compound, symmetry, case, method, remark, maximum zone-center phonon frequency (no LO-TO splitting) [cm^-1], expt.
TiCuAl, F-43m, -, DFT (PBEsol), without LO-TO splitting, 315, -
SrBi2O6, P-31m, -, PET-OMat-S (machine-learned potential), without LO-TO splitting, 546, -
omega-titanium, -, -, DFT (PBE), without LO-TO splitting, 215, -
BAlP2, P-4m2, -, PET-OMAD-S (machine-learned potential), without LO-TO splitting, 654, -
GaBP2, R3m, -, PET-MAD-S 1.6 (machine-learned potential), without LO-TO splitting, 716, -
rhombohedral perovskite potassium niobate, -, -, DFT (PBEsol), without LO-TO splitting, 567, highest zone-centre phonon 600 cm⁻¹ (A1(TO) frequency)
TiB, Pnma, -, DFT (PBEsol), without LO-TO splitting, 787, -
W2Ge3, I4/mmm, -, DFT (PBEsol), without LO-TO splitting, 230, -
WSi, Pm-3m, -, DFT (PBEsol), without LO-TO splitting, 283, -
YGa2, P6/mmm, on the lattice of YSi2, DFT (PBEsol), without LO-TO splitting, 305, -
NbRu2Al, Fm-3m, at 9 GPa, DFT (PBEsol), without LO-TO splitting, 328, -
wurtzite gallium nitride, -, -, DFT (PBEsol), without LO-TO splitting, 677, "highest zone-centre phonon 692 cm⁻¹ (300 K, inelastic x-ray scattering)"